DFT results

[r²SCAN] ZrTiO4 (space group C2, no. 5), +1.5% biaxial strain parallel to (001) (remark: without LO-TO splitting): maximum zone-center phonon frequency (no LO-TO splitting) = 646 1/cm; vs experiment: unstrained ZrTiO4 (alloy, Pbcn): highest zone-centre phonon 799 cm⁻¹ (Raman spectroscopy)
[LDA+U] HfTiS4 (space group P-3m1, no. 164), +1.2% biaxial strain parallel to (0001): calculated lowest direct bandgap = 0.585 eV